Computed values

Calculations on Zn2Re2O7 (Fd-3m) with DFT (PBEsol) yield a N(E) within ~0.4 eV of EF of 0.585 states/eV per atom, a spin polarization near EF of -2.41 % and a max. atomic spin moment ms of 0.551 μ_B.
Calculations on Sc2Ga2Al3N7 (Cm) with PW91 yield a calculated minimum direct band gap of 2.505 eV.
With GFN1-xTB (tight binding), we obtain for Pb4SeTe3 (R-3m) ((0001) in-plane biaxial strain of +1.2%) an average volume per atom of 29.2 Å³/atom.
With optB88-vdW, we obtain for WMoSe4 (P-6m2) an average volume per atom of 21.7 Å³/atom.
With rigid-ion Morse (force field), we obtain for argutite (GeO2) an average volume per atom of 9.4 Å³/atom. Experimentally, it has a volume of 9.20 Å³/atom (diffraction).
Calculations on YScN2 (P4/mmm) with SevenNet-0 (machine-learned potential) yield a Voigt–Reuss–Hill shear modulus of 99.91 GPa, a Hill-averaged Young's modulus of 254.5 GPa, a C11 of 321.8 GPa, a C12 of 121.4 GPa, a C13 of 121.5 GPa and a C33 of 314.9 GPa.
Calculations on Rb2FBr (P4/mbm) (at 8 GPa) with r²SCAN+D3(BJ)-ATM yield an ε∞ (isotropic average) of 2.667.
Calculations on Co5Ag2Cu (P3m1) with EAM (force field) yield an average volume per atom of 12.9 Å³/atom.
With PET-OMat-S (machine-learned potential), we obtain for wurtzite SiGe (P63mc) (+2% biaxial strain in the (0001) plane) (remark: without LO-TO splitting) a highest Γ-point phonon frequency of 385 cm⁻¹. As measured, Si0.5Ge0.5 (diamond-type random alloy, Fd-3m) has a highest zone-centre phonon of 490 cm⁻¹ (film, 300 K, Raman scattering).
Calculations on Ti2SeS (Imm2) ((100) in-plane biaxial strain of -1.5%) with DFT (PBE) yield a distance from titanium to the furthest atom in its first coordination sphere of 2.545 Å and an εzz (z normal to the (100) plane) of 1.234 %.
Calculations on Sn2GeSi3N8 (C2) ((001) in-plane biaxial strain of +0.8%) with DFT (PBE) yield a lattice parameter along the a axis of 9.800 Å, a lattice constant b of 6.979 Å, a cell parameter along the c axis of 6.835 Å, a mass density of 5.047 g/cm^3, a ⟨dNN⟩ of 1.809 Å and a shortest bond length from N to its first coordination sphere of 1.745 Å.
Calculations on NbW3 (Cmmm) with SevenNet-0 (machine-learned potential) yield an E_form of -0.08 eV per atom.
Calculations on NaInS2 (R-3m) with DFT (PBEsol) yield a lowest zone-center optical phonon frequency (negative if imaginary) of 122.4 cm⁻¹.
Calculations on 2H-SiC (P63mc) (started as wurtzite) with PET-MAD-S 1.6 (machine-learned potential) yield a total energy with respect to the P63mc structure (form 1) of 9.76 meV per atom.
Calculations on SrMgVO4 (I4mm) with r2SCAN meta-GGA yield a N(E) within ~0.2 eV of EF of 0.287 states/eV per atom, a spin polarization near EF of 95.91 % and a max. atomic spin moment ms of 0.767 μ_B.
Calculations on YScSi2O7 (C2) ((001) in-plane biaxial strain of +1.2%) with r²SCAN+D3(BJ)-ATM yield an ε∞ (isotropic average) of 3.218 and a n∞ (orientational average) of 1.794.
Calculations on ScTaC2 (P63/mmc) with DFT (PBEsol) yield an E_form of -0.64 eV per atom.
Calculations on Cd2SSe (P-4m2) with DFT (PBE) yield an average volume per atom of 27.9 Å³/atom.
Calculations on Co4N (Pm-3m) (in the unit cell of Mn4N) with DFT (PBEsol) yield an electronic density of states at the Fermi level N(EF) of 1.495 states/eV per atom, a spin polarization near EF of -82.35 %, a Voigt–Reuss–Hill shear modulus of 108.9 GPa, a Hill-averaged Young's modulus of 283.7 GPa, a C11 of 439.1 GPa and a C12 of 140.0 GPa.
Calculations on Sr2ZrTiO6 (Fm-3m) with DFT (PBE) yield an E_form of -3.22 eV per atom.
With DFT (PBEsol), we obtain for InGaO3 (R32) ((10-10) in-plane biaxial strain of +3%) an energy relative to the unstrained structure of 16.40 meV per atom and a mean in-plane stress σ∥ (positive = tensile) of 7.832 GPa.
With DFT (PBE), we obtain for Ta2SiN (P4/mmm) a N(E) within ~0.2 eV of EF of 0.528 states/eV per atom and a Fermi velocity averaged over the Fermi surface of 6.316 10⁵ m/s.
With DFT (PBE), we obtain for Au2AgPb (P-6m2) (at 0.5 GPa) (remark: doubtful) a N(E) within ~0.4 eV of EF of 0.354 states/eV per atom.
Calculations on SnGeSiN4 (I212121) with HSE06@PBE yield a calculated minimum direct band gap of 3.070 eV.